Cr4B6O15 (R3) by r²SCAN+U → mean atomic volume 11 Å³/atom
cobalt platinum selenide (CoPt<sub>2</sub>Se<sub>4</sub>) (Fd-3m, No. 227) by DFT-r2SCAN → mean atomic volume 20 Å³/atom
cesium barium fluoride (CsBaF<sub>3</sub>) (Cmcm, No. 63) by DFT-r2SCAN → mean atomic volume 24 Å³/atom
AuVF7 (P1) by r²SCAN+U → mean atomic volume 15 Å³/atom
Li6O(PO4)Cl (F-43m) by DFT-r2SCAN → mean atomic volume 11 Å³/atom
manganese fluoride (MnF) (R-3m, No. 166) by r²SCAN+U → E<sub>form</sub> -2.0 eV per atom
cesium chromium tin sulfide (CsCrSnS<sub>4</sub>) (Pm, No. 6) by r²SCAN+rVV10 → mean atomic volume 27 Å³/atom
silver manganese oxide (Ag<sub>2</sub>MnO<sub>2</sub>) (C2/m, No. 12) by r²SCAN+rVV10 → mean atomic volume 13 Å³/atom
CaGdAlO4 (Cmc21) by DFT-PBE → site magnetic moment (max.) 6.78 Bohr magnetons, saturation magnetic polarisation J<sub>s</sub> 0.00 T, ferromagnetic stabilization energy relative to the lowest competing magnetic order -2 meV per magnetic atom
europium bismuth oxide (EuBi<sub>2</sub>O<sub>4</sub>) (C2/m, No. 12) by r²SCAN+rVV10 → mean atomic volume 18 Å³/atom
Pb<sub>2</sub>GeS<sub>4</sub> (P2<sub>1</sub>/c, No. 14) by r²SCAN+rVV10 → O<sub>2</sub> mass uptake (step 1) 5.2 %
CaAgI3 (R-3m) by DFT-HSE06 → calculated E<sub>gap</sub> 3.2 eV
radium titanium technetium oxide (Ra<sub>2</sub>TiTcO<sub>6</sub>) (Amm2, No. 38) by r²SCAN+rVV10 → mean atomic volume 13 Å³/atom
BeCO<sub>3</sub> (P3<sub>1</sub>21, No. 152), gap: HSE06 by the Bethe-Salpeter equation (on r²SCAN's bands, from HSE06's gap) → first bright exciton energy (based on the HSE06 gap) 6.27 eV
MgSO<sub>4</sub>·5H<sub>2</sub>O (P-1, No. 2) by GW (G₀W₀@r²SCAN) → calculated E<sub>gap</sub> 9.4 eV
Sr<sub>2</sub>VO(AsO<sub>4</sub>)<sub>2</sub> (Cc, No. 9) by r²SCAN+U (remark: the magnetic order is undecided) → site magnetic moment (max.) 0.74 Bohr magnetons, saturation magnetic polarisation J<sub>s</sub> 0.06 T, ferromagnetic stabilization energy relative to the lowest competing magnetic order 0.0 meV per magnetic atom
thallium fluoride (TlF<sub>2</sub>) (P2<sub>1</sub>/c, No. 14) by r²SCAN+rVV10 → net magnetization 0.0 μ_B/atom
Ca<sub>2</sub>NBr (R-3m, No. 166) by DFT-HSE06 → calculated E<sub>g</sub> (direct) 3.55 eV
IrPSe (Pca2<sub>1</sub>, No. 29) by evGW0 from PBE → lowest direct quasiparticle bandgap at the evGW₀ level 2.59 eV
intermetallic Ba<sub>2</sub>Pd<sub>4</sub>GaSn (P2/m, No. 10) by r²SCAN+rVV10 → net magnetization 0.0 μ_B/atom
Rb2Ga2SeS3 (Cm) by DD-r²SCANH with spin-orbit coupling → calculated E<sub>gap</sub> 5.0 eV
KNO<sub>2</sub> (P2<sub>1</sub>/c, No. 14) by DFT-r2SCAN → net magnetization 0.0 μ_B/atom
intermetallic MnPdGa<sub>4</sub> (I4/mmm, No. 139) by DFT-r2SCAN → E<sub>form</sub> -0.2 eV per atom
barium scandium uranium oxide (Ba<sub>2</sub>ScUO<sub>6</sub>) (Fm-3m, No. 225) by r²SCAN+U → compression modulus 140 GPa
Lu2CI2 (P3m1) by DFT-HSE06 → calculated E<sub>g</sub> (direct) 1.73 eV
Sr2MnUO6 (R-3) by r²SCAN+U fit to orders → magnon bandwidth W from a fit to the energies of magnetic configurations 9 meV, θ<sub>CW</sub> (fit to energies of magnetic configurations) 44 K
radium lanthanum tantalum oxide (Ra<sub>2</sub>LaTaO<sub>6</sub>) (C2/m, No. 12) by DFT-HSE06 → calculated E<sub>gap</sub> 5.0 eV
Ba1 Ce1 Mo2 O6 (P2_1, monoclinic) by r²SCAN+U → current spin polarization along the optimal direction 0.0 %, maximum altermagnetic spin splitting 0.00 eV, average altermagnetic spin splitting 0.000 eV, stabilization energy of the best altermagnetic state over the best non-altermagnetic state 0.0 meV per magnetic atom
IrTeBr (P3m1, No. 156) by r²SCAN+rVV10 → net magnetization 0.0 μ_B/atom
BaMn2Ge2 (I4/mmm) by DFT-r2SCAN → density ρ 5.94 g/cc, energy relative to competing phases -68 meV per atom, energy of cohesion 3.74 eV per atom, D(E<sub>F</sub>) 0.18 per eV per atom
α-MnTe by r²SCAN+rVV10 → density ρ 6.30 g/cc, energy of cohesion 3.54 eV per atom; vs measured: density 6 g/cm³ (hexagonal, 298 K), cohesive energy 585 kJ/mol (heats of formation)
iron oxide (Fe<sub>2</sub>O<sub>3</sub>) (C2/c, No. 15) by r²SCAN+U+rVV10 → mean atomic volume 11 Å³/atom; vs measured: Fe2O3 (R-3c): volume 10.06 Å³/atom (diffraction)